{"formula": "Ge2Bi2S5", "sg": "R3m", "xc": "hybrid DFT (HSE06)", "theoretical minimum direct band gap [eV]": 0.321}
{"formula": "TaV2Ga", "sg": "P4/mmm", "xc": "DFT (r2SCAN)", "electron-phonon resistivity at 300 K [μΩ·cm]": 31.3}
{"formula": "KS", "sg": "P6_3/mmc", "xc": "PET-OMAD-S (machine-learned potential)", "enthalpy of formation [eV per atom]": -0.96, "measured": "K2S2 (P-62m): formation enthalpy -432 kJ/mol (powder, 298.15 K, National Bureau of Standards selected value from evaluated thermochemical measurements)"}
{"formula": "NiZnAs", "sg": "F-43m", "xc": "OFR2", "enthalpy of formation [eV per atom]": -0.25}
{"formula": "KHg2AlS4", "sg": "I222", "case": "pressurized to 0.5 GPa", "xc": "DFT (r2SCAN)", "εs": 9.2}
{"formula": "Ti4IrAu", "sg": "P4/mmm", "xc": "DFT-PBEsol", "electronic density of states near the Fermi level (within about 0.2 eV) [states/eV per atom]": 0.499, "shear modulus (VRH average) [GPa]": 73.22, "modulus of elasticity (Hill average) [GPa]": 191.8, "c11 [GPa]": 276.4, "c12 [GPa]": 106.0, "c13 [GPa]": 143.6}
{"formula": "CaMn2As2", "sg": "P-3m1", "case": "(0001) in-plane biaxial strain of +3%, no out-of-plane cell relaxation", "xc": "MS2", "remark": "not the ground state", "electronic density of states near the Fermi level (within about 0.2 eV) [states/eV per atom]": 0.303, "spin polarization near EF [%]": -52.93, "highest spin moment of any atom [μB]": 4.350}
{"formula": "Al2Ga2SnAs2Se", "sg": "C2", "xc": "optB86b-vdW", "remark": "doubtful: it includes the strain energy of another functional's geometry", "enthalpy of formation [eV per atom]": -0.30}
{"formula": "LuFClI", "sg": "R3m", "xc": "rVV10", "theoretical minimum direct band gap [eV]": 2.794}
{"formula": "Ba3PdAs4", "sg": "Immm", "xc": "hybrid DFT (HSE06)", "wavenumber of the lowest-lying optical phonon at the Brillouin zone centre (negative if imaginary) [cm-1]": 53.75}
{"formula": "In3Ga4P6As", "sg": "R3m", "case": "ε_biax = +3% in the (0001) plane", "xc": "r²SCAN+D3(BJ)", "atomic volume [Å³/atom]": 23.7}
{"formula": "NaCaLuH6", "sg": "P-6", "xc": "AK13", "harmonic mean of the directional hole effective masses [m_e]": 2.117}
{"formula": "KSePS", "sg": "Cc", "case": "fixed KSeAsS cell", "xc": "hybrid DFT (HSE06)", "maximum phonon frequency at Γ (simulation cell) [cm-1]": 555.3}
{"formula": "Mg2ScAl3O8", "sg": "R-3m", "xc": "OFR2", "atomic volume [Å³/atom]": 10.1}
{"formula": "CaMgTe2", "sg": "R-3m", "xc": "DFT (LDA)", "bulk modulus B0 [GPa]": 49}
{"formula": "Ti2NbIn", "sg": "Cmmm", "xc": "PBEsol+DMFT", "maximum long-time d-shell magnetic moment in the paramagnetic phase [μB]": 0.157, "maximum equal-time d-shell moment [μB]": 1.748, "m*/m_band": 1.165}
{"formula": "Cu3Au-type TaIr3", "xc": "DFT (r2SCAN)", "a-axis lattice constant [Å]": 3.898, "theoretical density [g/cm3]": 21.24, "mean nearest-neighbour distance [Å]": 2.756, "minimum distance from Ir to its nearest neighbors [Å]": 2.756, "largest Ir–ligand distance in the first coordination shell [Å]": 2.756, "measured": "a = 3.886 Å (diffraction), density 20.6 g/cm³ (approximate)"}
{"formula": "ordered Ta4Al0.5Ga0.5Ge", "sg": "P422", "xc": "hybrid DFT (HSE06)", "electronic density of states near the Fermi level (within about 0.4 eV) [states/eV per atom]": 0.431}
{"formula": "MgMn3SeSTe2", "sg": "Pm", "xc": "DFT (r2SCAN)", "remark": "not the ground state", "net magnetic moment μ [Bohr magnetons per atom]": 1.88}
{"formula": "HgN6", "sg": "C2", "case": "on the lattice of ZnN6", "xc": "hybrid DFT (HSE06)", "remark": "doubtful: two programs disagree under PBEsol", "theoretical minimum direct band gap [eV]": 3.331}
{"formula": "Zn3S2Te", "sg": "P3m1", "xc": "PET-MAD-S 1.6 (machine-learned potential)", "wavenumber of the lowest-lying optical phonon at the Brillouin zone centre (negative if imaginary) [cm-1]": 52.15}
{"formula": "Sc3ZrN4", "sg": "Cmmm", "xc": "hybrid DFT (HSE06)", "theoretical VBM–CBM gap [eV]": 0.00}
{"formula": "litharge (PbO)", "case": "uniaxial strain ∥ [100]: +1.6%, transverse dimensions constant", "xc": "r²SCAN+rVV10", "remark": "without LO-TO splitting", "highest optical phonon frequency at Γ [cm-1]": 409}
{"formula": "Hf3TiO8", "sg": "C2/m", "xc": "r²SCAN+rVV10", "theoretical VBM–CBM gap [eV]": 3.00}
{"formula": "BaVZnF6", "sg": "P312", "xc": "DFT (LDA)", "atomic volume [Å³/atom]": 15.0}
{"formula": "Mg3Cd2ZnTe6", "sg": "P3m1", "xc": "LMBJ", "harmonic mean of the directional hole effective masses [m_e]": 0.503}
{"formula": "BaAg2SiS4", "sg": "I222", "xc": "AM05", "remark": "doubtful: it includes the strain energy of another functional's geometry", "enthalpy of formation [eV per atom]": -0.86}
{"formula": "ordered In0.25Ga0.5Al0.25As", "sg": "Amm2", "xc": "hybrid DFT (HSE06)", "theoretical minimum direct band gap [eV]": 1.144}
{"formula": "NaCsSeO4", "sg": "I-4", "xc": "DFT (r2SCAN)", "remark": "doubtful", "harmonic mean of the directional hole effective masses [m_e]": 6.405}
{"formula": "TlSbTeO6", "sg": "P312", "case": "(0001) in-plane biaxial strain of +2%, no out-of-plane cell relaxation", "xc": "DFT (r2SCAN)", "wavenumber of the lowest-lying optical phonon at the Brillouin zone centre (negative if imaginary) [cm-1]": 41.14, "average high-frequency dielectric constant": 3.538, "directionally averaged long-wavelength refractive index": 1.881, "extraordinary minus ordinary refractive index": -0.110}
{"formula": "Ta5Pd2", "sg": "I4/mmm", "xc": "EAM (force field)", "atomic volume [Å³/atom]": 17.5}
{"formula": "Cu4O3", "sg": "I41/amd", "xc": "DFT-PBEsol", "net magnetic moment μ [Bohr magnetons per atom]": 0.13}